Computed values

Cs2CdCl3I (I4mm, no. 107) | PBEsol | softest optical mode frequency at q = 0 (negative if unstable) 32.88 cm-1 | orientationally averaged electronic relative permittivity εr,∞ 3.231 | zero-frequency electronic refractive index (directional average) 1.798 | Δn (ne − no) -0.013
CoPdAgIn (Pmmm, no. 47), [001]–[010] shear strain: +1.5% | CHGNet 0.3.0 (machine-learned potential) (remark: doubtful: it relaxed to a cell whose proportions differ from the given one's by over 8%) | softest optical mode frequency at q = 0 (negative if unstable) 101.5 cm-1
K2PdC2 (P-3m1, no. 164) | evGW@r2SCAN | theoretical minimum vertical band gap 2.684 eV [measured: smallest direct gap = 2.55 eV (powder, diffuse reflectance)]
In4S3SeTe2 (R3m, no. 160) | rVV10 | theoretical Eg 0.00 eV
MgHfN2 (I-42d) | PBEsol | theoretical Eg 2.43 eV
TiSi2C3 (P3m1) | WC | theoretical minimum vertical band gap 1.204 eV
barium pernitride (BaN2) (I4/mmm, no. 139), lattice parameters set to SrN2 values | PBEsol (remark: doubtful: two programs disagree under PBEsol) | avg. Fermi velocity vF 6.403 10⁵ m/s
Sc2Au2CuAg (I4/mmm, no. 139) | BEEF-vdW | N(E) within ~0.4 eV of EF 0.410 states/eV per atom
moissanite-6H (silicon carbide), (0001) biaxial strain, ε = +1.6% | GFN1-xTB (tight binding) | volume per atom 11.6 Å^3/atom [measured: unstrained SiC (6-layer polytype, P63mc): volume = 10.36 Å³/atom (diffraction)]
Mn3FeNi2 (P4/mmm), -3% biaxial strain in the (110) plane | r²SCAN | total magnetic moment per atom 2.51 μB per atom
Mg3HgTe4 (Pm, no. 6) | r²SCAN | hole eff. mass (directional harmonic avg.) 0.366 m0
Al3PAs2 (P6_3mc, no. 186) | LAK (remark: doubtful: it includes the strain energy of another functional's geometry) | enthalpy of formation -0.62 eV atom⁻¹